Simulation summary

Q: What does DFT-PBEsol give for Mg2 S1 Se2 Zn1 in Cmc2_1, no. 36?
A: The V/N is 24 Å^3/atom.

Task: estimate the DFT-PBE result for Co2Ni2GeSi3 in Pm.
Answer: V/N 12 Å^3/atom

Q: What does DFT-PBE give for titanium dioxide in P4_2/nmc, no. 137?
A: The V/N is 10 Å^3/atom.
When TiO2 (P42/mnm) is measured, the volume is 10.39 Å³/atom (300 K, diffraction).

Q: What does DFT-PBEsol give for Ge3 Si5 Ti8 in Pm, no. 6 (+3% uniaxial strain along [010])?
A: The V/N is 15 Å^3/atom.

Q: What does PET-OMAD-S (machine-learned potential) give for antifluorite magnesium stannide?
A: The V/N is 25 Å^3/atom.
Measurements on it find a volume of 25.80 Å³/atom (diffraction).

Q: What does PBE+D3(BJ) give for Mo1 Nb3 S8 in Cm, no. 8 (+2.4% biaxial strain in the (100) plane)?
A: The V/N is 19 Å^3/atom.

Task: estimate the PBE+U result for F6 Mn1 Na1 Rb2 in I4/mmm, no. 139.
Answer: V/N 16 Å^3/atom
Measurements on it find a volume of 15.15 Å³/atom (diffraction).

Task: estimate the PBE+D3(BJ) result for Al2 As1 O8 P1 in P222, no. 16 (-2.4% biaxial strain in the (100) plane).
Answer: V/N 14 Å^3/atom

Task: estimate the DFT (LDA) result for As2 Ga2 In3 P3 in Imm2, no. 44.
Answer: V/N 24 Å^3/atom

Q: What does PET-OMat-S (machine-learned potential) give for Hf1 Ni1 Ru1 Si2 in I-4m2, no. 119?
A: The V/N is 15 Å^3/atom.

Task: estimate the DFT (r2SCAN) result for Ag1 Nb3 in P2/m, no. 10.
Answer: V/N 18 Å^3/atom

Q: What does GFN1-xTB (tight binding) give for rock-salt lead telluride (-1.2% uniaxial strain along [001])?
A: The V/N is 30 Å^3/atom.
Measurements on unstrained PbTe (Fm-3m) find a volume of 33.90 Å³/atom (diffraction).